- Bi$_{2}$O$_{2}$Se (bismuth oxyselenide) (I4/mmm): MACE-MPA-0 (machine-learned potential) formation enthalpy -1.10 eV atom⁻¹ [measured: formation enthalpy -437.7 kJ/mol, or -0.9072 eV/atom (298 K, temperature dependence of measured decomposition pressure)]
- GeHf$_{4}$SnN$_{8}$ (Pm): DFT (PBE) formation enthalpy -0.88 eV atom⁻¹
- In$_{5}$GaTe$_{3}$Se$_{3}$ (Cm), sheet, 1L nanosheet: vdW-DF-C09 (remark: doubtful: it includes the strain energy of another functional's geometry) formation enthalpy -0.31 eV atom⁻¹
- SbNbTe$_{4}$ (Pmn2$_{1}$): DFT-LDA (remark: doubtful: it includes the strain energy of another functional's geometry) formation enthalpy -0.12 eV atom⁻¹